{"formula": "Zr4TiN4", "sg": "C2/m", "xc": "r2SCAN", "enthalpy of formation [eV/atom]": -1.71}
{"formula": "double perovskite Sr2AlTaO6", "sg": "Fm-3m, #225", "xc": "HSE06", "enthalpy of formation [eV/atom]": -3.17}
{"formula": "ordered Ba0.5Sr0.5I2", "sg": "Imma, #74", "xc": "r2SCAN+rVV10", "enthalpy of formation [eV/atom]": -1.95}
{"formula": "ordered Hg0.25Cd0.75O", "sg": "Pmn21, #31", "xc": "r2SCAN", "enthalpy of formation [eV/atom]": -0.94}
{"formula": "Ca3La2Pb3", "sg": "P63/mcm, #193", "xc": "r2SCAN", "enthalpy of formation [eV/atom]": -0.75}
{"formula": "CaPtAl2", "sg": "Cmcm, #63", "xc": "r2SCAN", "enthalpy of formation [eV/atom]": -0.93}
{"formula": "Hf2Al3", "sg": "Fdd2, #43", "xc": "r2SCAN", "enthalpy of formation [eV/atom]": -0.48}
{"formula": "CaY2S4", "sg": "Pnma, #62", "xc": "r2SCAN", "enthalpy of formation [eV/atom]": -2.40}
{"formula": "Ti3Tc2Pd", "sg": "P4/mmm, #123", "xc": "r2SCAN", "enthalpy of formation [eV/atom]": -0.65}
{"formula": "MnV2O4", "sg": "I41/amd, #141", "xc": "r2SCAN", "enthalpy of formation [eV/atom]": -2.48}
{"formula": "Sr15CaGe16O48", "sg": "Fm-3m, #225", "xc": "r2SCANh", "enthalpy of formation [eV/atom]": -2.45}
{"formula": "ScZrN2", "sg": "P4/mmm", "xc": "r2SCAN", "enthalpy of formation [eV/atom]": -2.11}
{"formula": "CrSi", "sg": "P213, #198", "xc": "PBEsol", "enthalpy of formation [eV/atom]": -0.37, "lab value": "formation enthalpy -15 kcal/mol, or -0.325 eV/atom (298 K)"}
{"formula": "Ba3Ru2O7", "sg": "I4/mmm", "xc": "r2SCAN", "enthalpy of formation [eV/atom]": -2.19}
{"formula": "pyrochlore KNbO3", "xc": "HSE06", "enthalpy of formation [eV/atom]": -2.56, "lab value": "KNbO3 (orthorhombic perovskite, Amm2): formation enthalpy -1336 kJ/mol (powder, 298 K, oxide melt solution calorimetry with thermochemical cycle)"}
{"formula": "CaCu5-type SrCu5", "sg": "P6/mmm", "xc": "r2SCAN", "enthalpy of formation [eV/atom]": -0.05}